Computed values

Within DFT (r2SCAN), BaSi2 (barium disilicide) (space group P4332) is found to have a volume of 25.5 Å^3/atom. Measurements on BaSi2 (P-3m1) find a volume of 25.20 Å³/atom (diffraction).